When TlCuPtSc (F$\bar{4}$3m, No. 216) is calculated with PET-OMat-S (machine-learned potential), the lowest zone-center optical phonon frequency (negative if imaginary) is 61.17 cm^-1.

We ran PBEsol on MgMnSn (P4/nmm) (spins alternating (001) planes) and found that its a is 4.089 Å, its c is 6.674 Å, its ρ$_{calc}$ is 5.892 g/cm³ and its mean NN distance is 2.734 Å.

We ran r2SCAN+D3(BJ) on ordered In$_{0.75}$Ga$_{0.25}$Te (P3m1, No. 156) and found that its ρ$_{calc}$ is 5.556 g/cm³, its mean NN distance is 2.749 Å, its a is 4.252 Å, its c is 17.65 Å and its average Te-site bond length (3 nearest neighbors) is 2.805 Å.

When Na2HgSnSSe3 (Cm) is calculated with LMBJ, the CBM effective mass is 0.27 m₀.

When LiYPo2 (R-3m) is calculated with LDA (VWN), the harmonic mean of the directional hole effective masses is 0.239 m₀.

When Ni$_3$Pt$_2$Fe$_2$ (Cmmm, No. 65) is calculated with r2SCAN, the magnetic moment is 1.23 μB/atom.

We ran WC on Pt$_4$Y$_3$As$_4$ (Immm, No. 71) and found that its calculated energy gap is 0.00 eV.

We ran r2SCAN on Al2TeO6 (P-31m) (+3% biaxial strain in the (11-20) plane) (remark: doubtful) and found that its harmonic mean of the directional hole effective masses is 0.938 m₀.

We ran PET-OMAD-S (machine-learned potential) on SnCd$_3$Pb$_2$Se$_6$ (P3m1, No. 156) (remark: without LO-TO splitting) and found that its highest-frequency Γ mode without LO–TO splitting is 158 cm^-1.

We ran r2SCAN+rVV10 on GeBr2 (P63mc) and found that its average volume per atom is 29.1 Å3/atom. In experiments on GeBr2 (P21/c), the volume is 30.49 Å³/atom (diffraction).

We ran LDA on HfZrAg (P4/mmm) (remark: doubtful: it includes the strain energy of another functional's geometry) and found that its ΔE$_f$ is -0.12 eV/atom.

We ran HSE06 on chalcopyrite GaCuS$_2$ (I$\bar{4}$2d, No. 122) (ε_[110] = -1%, uniaxial) and found that its mean transverse strain ε$_{trans}$ is 0.163 %.